Calculated properties

| formula | space group | system | theory | remark | average volume per atom [A^3/atom] | experiment |
|---|---|---|---|---|---|---|
| AlGa4NSb4 | R3m | - | DFT (PBEsol) | - | 25.3 | - |
| molybdenum dinitride (MoN2) | P63/mmc | at p = 15 GPa | DFT (r2SCAN) | - | 9.1 | - |
| zirconium monotelluride (ZrTe) | P4/nmm | - | r2SCAN-L | doubtful: it relaxed to a cell whose proportions differ from the given one's by over 8% | 26.5 | ZrTe (P-6m2): volume 23.68 Å³/atom (diffraction) |
| ZnBa2O2Br2 | C2/m | - | rVV10 | - | 25.2 | - |